Calculated properties

crystal  symmetry  case  method  remark  result  experiment
ordered Ta0.5Nb0.5Pt3  #123  -  PET-OMat-S (machine-learned potential)  -  lowest zone-center optical phonon frequency (negative if imaginary) 75.45 1/cm  -
CMo2N2Ta  #38  -  WC  -  near-Fermi-level density of states (DOS, window half-width ≈ 0.2 eV) 0.370 states/eV per atom  -
wurtzite AlP  P63mc  +2% biaxial strain in the (0001) plane, other dimensions held  GW (G0W0 from PBE)  -  computed E_g 2.7 eV  unstrained AlP (F-43m): band gap = 2.45 eV (300 K, indirect absorption edge)
CuTi  #187  -  PBE  -  volume 14 A^3/atom  CuTi (P4/mmm): volume = 14.08 Å³/atom (diffraction)
Fe2Co3Ni3  P-4m2  -3% biaxial strain in the (001) plane, other dimensions held  PBE  -  net spin moment 1.5 Bohr magnetons per atom  -
α-quartz silica  #154  -  PBEsol  doubtful  orientationally averaged effective hole mass (harmonic average) 3.316 m_0  -
CsO3Cl  R3m  -1.5% biaxial strain in the (11-20) plane  PBE  -  unit cell dimension a 6.428 Å; unit-cell edge length c 8.750 Å; D_calc 3.399 g/cm^3; avg. NN distance r_NN 1.858 Å; shortest Cl–neighbor distance in the first coordination shell 1.510 Å; maximum first-shell Cl–neighbour separation r_max 1.510 Å  unstrained CsO3Cl (R3m): a = 6.424, c = 8.254 Å (298 K, X-ray diffraction); unstrained CsO3Cl (hexagonal, R3m): density = 3.57 g/cm³ (298 K)
wurtzite gallium phosphide  #186  shear strain of +3.6% between the [11-20] and [0001] directions  HSE06@PBE  -  computed direct gap E_g,dir 1.976 eV  GaP (P63mc): band gap = 2.19 eV (nanostructure, film, 10 K, photoluminescence excitation)
N3Nb2Zr  #71  biaxial ε_∥ = -2%, (001) plane  PBEsol  -  volume 11 A^3/atom  -
CaZrO3 (calcium zirconate)  #99  in the PbZrO3 lattice  SevenNet-0 (machine-learned potential)  without LO-TO splitting  maximum zone-center phonon frequency (no LO-TO splitting) 567 1/cm  -
cubic STO  #221  in the BaTiO3 lattice  PBE  without LO-TO splitting  maximum zone-center phonon frequency (no LO-TO splitting) 454 1/cm  unstrained SrTiO3 (cubic perovskite, Pm-3m): highest zone-centre phonon = 546 cm⁻¹ (earlier experimental reports)
ordered Cu3Al0.5Ga0.5  #25  -  PBEsol  -  near-Fermi-level density of states (DOS, window half-width ≈ 0.2 eV) 0.312 states/eV per atom  -
Sb2Te3  -  sheet, +3% biaxial strain in its plane  HSEsol  -  CBM depth below vacuum 4.9 eV  -
AuCsO  #63  -  PBEsol  doubtful  unit-cell parameter b 10.57 Å  -
AlNbSe2Te2  #187  -  SCAN  -  computed E_g 0.0 eV  -
Ag3Bi2Cs3  #187  -  PET-OMAD-S (machine-learned potential)  -  lowest zone-center optical phonon frequency (negative if imaginary) -59.03 1/cm  -